Task: estimate the DFT (PBEsol) result for LiBSe2 (space group Cm).
Answer: cell volume per atom 19.2 Å³/atom

Task: estimate the PBE+D3(BJ) result for WNbSe4 (space group P-6m2, hexagonal).
Answer: cell volume per atom 20.5 Å³/atom

Task: estimate the PET-OMat-S (machine-learned potential) result for CuCoNiAl3 (space group P3m1, trigonal).
Answer: cell volume per atom 12.3 Å³/atom

Task: estimate the PET-OMAD-S (machine-learned potential) result for In (space group Cmme, orthorhombic) (1 GPa).
Answer: cell volume per atom 25.0 Å³/atom
When In (I4/mmm) at ambient pressure is measured, the volume is 26.14 Å³/atom (diffraction).

Task: estimate the PET-OMAD-S+D3(BJ) (machine-learned potential) result for Cu2WS4 (space group P-42m, tetragonal).
Answer: cell volume per atom 19.5 Å³/atom

Task: estimate the DFT (PBEsol) result for K2BiCPO7 (space group P2_1/m, monoclinic) (+1.5% axial strain in the [100] direction).
Answer: cell volume per atom 17.1 Å³/atom

Q: What does PET-OMat-S (machine-learned potential) give for Fe4Co3Ni (space group Im-3m, cubic) (-2% axial strain in the [111] direction)?
A: The cell volume per atom is 11.3 Å³/atom.

Q: What does MACE-MPA-0 (machine-learned potential) give for Sc4MgZnS8 (space group F-43m, cubic)?
A: The cell volume per atom is 21.5 Å³/atom.

Task: estimate the rev-vdW-DF2 result for Nb3MoSe8 (space group Pmm2, orthorhombic) ((010) biaxial strain, ε = -3%).
Answer: cell volume per atom 20.7 Å³/atom

Task: estimate the DFT (r2SCAN) result for B2 NiAl (space group Pm-3m, cubic).
Answer: cell volume per atom 11.7 Å³/atom
Experimentally, NiAl (Pm-3m) has a volume of 11.96 Å³/atom (diffraction).

Task: estimate the DFT-LDA result for SnPtTe4 (space group P-3m1, trigonal).
Answer: cell volume per atom 26.9 Å³/atom

Q: What does PET-OMat-S (machine-learned potential) give for In2PSb (space group R3m, rhombohedral)?
A: The cell volume per atom is 31.4 Å³/atom.

Task: estimate the DFT-LDA result for CdI2-type MgBr2 ((0001) biaxial strain, ε = -0.5%).
Answer: cell volume per atom 24.9 Å³/atom

Task: estimate the EAM (force field) result for NiCu (space group Cmmm, orthorhombic).
Answer: cell volume per atom 11.6 Å³/atom

Task: estimate the PET-OMAD-S (machine-learned potential) result for ScIn3Al2N6 (space group P3m1) (+1.5% uniaxial strain along [0001]).
Answer: cell volume per atom 13.7 Å³/atom

Task: estimate the MS2 result for Li3Bi (space group P6_3/mmc, hexagonal).
Answer: cell volume per atom 20.7 Å³/atom

Task: estimate the DFT (PBE) result for NiAs-type BiNi (space group P63/mmc).
Answer: cell volume per atom 19.8 Å³/atom

Task: estimate the PBE+D3(BJ) result for BiSbPI (space group P3m1).
Answer: cell volume per atom 28.9 Å³/atom

Task: estimate the optB88-vdW result for 1T-PdSe2 (space group P-3m1, trigonal) (3 GPa).
Answer: cell volume per atom 20.0 Å³/atom
In the lab, PdSe2 (Pbca) at ambient pressure shows a volume of 21.20 Å³/atom (diffraction).

Task: estimate the MACE-MPA-0 (machine-learned potential) result for LuAgV4O12 (space group P-1, triclinic) ((001) biaxial strain, ε = +1%).
Answer: cell volume per atom 16.0 Å³/atom

Task: estimate the DFT (PBEsol) result for RuCoAl2 (space group P4/mmm, tetragonal) (+2% axial strain in the [110] direction).
Answer: cell volume per atom 12.5 Å³/atom

Q: What does DFT (PBE) give for NbWMo2 (space group Fm-3m, cubic)?
A: The cell volume per atom is 16.3 Å³/atom.

Task: estimate the DFT (PBEsol) result for GeSi5N8 (space group I-4, tetragonal) ((001) biaxial strain, ε = +1%).
Answer: cell volume per atom 10.0 Å³/atom

Task: estimate the DFT (r2SCAN) result for hcp Au.
Answer: cell volume per atom 17.6 Å³/atom
When it is measured, the volume is 17.77 Å³/atom (diffraction).

Task: estimate the PET-OMAD-S (machine-learned potential) result for AuIn4 (space group C2/m, monoclinic).
Answer: cell volume per atom 24.0 Å³/atom

Task: estimate the DFT (r2SCAN) result for Ag2PdSn (space group Pm, monoclinic).
Answer: cell volume per atom 17.7 Å³/atom

Task: estimate the DFT (PBEsol) result for tetrataenite (NiFe) (relaxed from P4/mmm).
Answer: cell volume per atom 10.7 Å³/atom
In experiments on it, the volume is 11.49 Å³/atom (diffraction).

Q: What does r2SCAN+rVV10 give for In2AlNAs2 (space group P3m1, trigonal) (4.5 GPa)?
A: The cell volume per atom is 20.5 Å³/atom.

Q: What does PET-OMat-S (machine-learned potential) give for NiO (space group R-3m, rhombohedral)?
A: The cell volume per atom is 9.4 Å³/atom.
Experiment gives NiO (Fm-3m) a volume of 9.11 Å³/atom (diffraction).

Q: What does MACE-MPA-0 (machine-learned potential) give for CdMnO2 (space group R-3m) (+2.25% biaxial strain in the (0001) plane) (remark: not the ground state)?
A: The cell volume per atom is 12.9 Å³/atom.

Q: What does DFT (PBE) give for PbAl2TiO6 (space group I-42m, tetragonal) (5 GPa)?
A: The cell volume per atom is 10.1 Å³/atom.

Task: estimate the vdW-DF-cx result for MoReS4 (space group R3m, rhombohedral).
Answer: cell volume per atom 17.3 Å³/atom